crystal  space group  system  experimental value  theory  result
BaC2N2S2  C2/c  -  volume 21.29 Å³/atom (diffraction)  PET-OMAD-S (machine-learned potential)  volume per atom 21.3 Å³/atom
BiK₂S₄Y  P2/m  -  -  PET-OMAD-S (machine-learned potential)  isotropic shear modulus μ (Hill approximation) 26.30 GPa; aggregate Young's modulus Y (VRH) 65.40 GPa; Poisson's ratio (Voigt–Reuss–Hill average) 0.243; polycrystalline P-wave velocity 4.370 km/s; polycrystalline transverse sound velocity 2.545 km/s; Debye temperature from elastic constants 284.6 K
TaNiGa  P-6m2  -  -  LDA  volume per atom 13.6 Å³/atom
Br₆Cs₂Pu  P3̄m1  -  -  TM  net magnetization 0.44 Bohr magnetons per atom
Ga3AlN3Sb  Cm  -1.2% biaxial strain in the (001) plane  -  r²SCAN  a 6.979 angstrom; unit-cell edge length b 6.905 angstrom; unit-cell parameter c 5.884 angstrom; mass per unit volume 5.765 g cm⁻³; mean nearest-neighbour (NN) spacing 2.025 angstrom; distance from antimony to the closest atom in its first coordination shell 2.441 angstrom
Li₄N₆PbSnSr₃  Cm  -  -  DD-r2SCANH  calculated smallest valence-to-conduction band gap at the same k-point 2.459 eV
KMg4Sb3  P4/mmm  -  -  r2SCAN+SOC  hole effective mass (harmonic mean over directions) 0.631 m0
Cd₂Hg₂Se₅Zn  R3m  under biaxial strain of +1.2% in the (101̄0) plane  -  GGA-PBEsol  lowest optical-branch frequency at the BZ center (negative for an imaginary mode) 20.09 1/cm
BaLa2InN  P4/mmm  -  -  LDA (VWN)  near-Fermi-level density of states (DOS, window half-width ≈ 0.2 eV) 0.797 states/eV per atom
Ge₅SSe₃Te  R3m  -  -  PET-OMat-S (machine-learned potential)  volume per atom 24.2 Å³/atom
Mg₅Y  Cmmm  +1.2% [001]/[100] shear strain  -  MEAM (force field)  lowest optical-branch frequency at the BZ center (negative for an imaginary mode) 111.0 1/cm
marcasite-type RuSb₂  -  -  volume 21.05 Å³/atom (diffraction)  TM  volume per atom 20.9 Å³/atom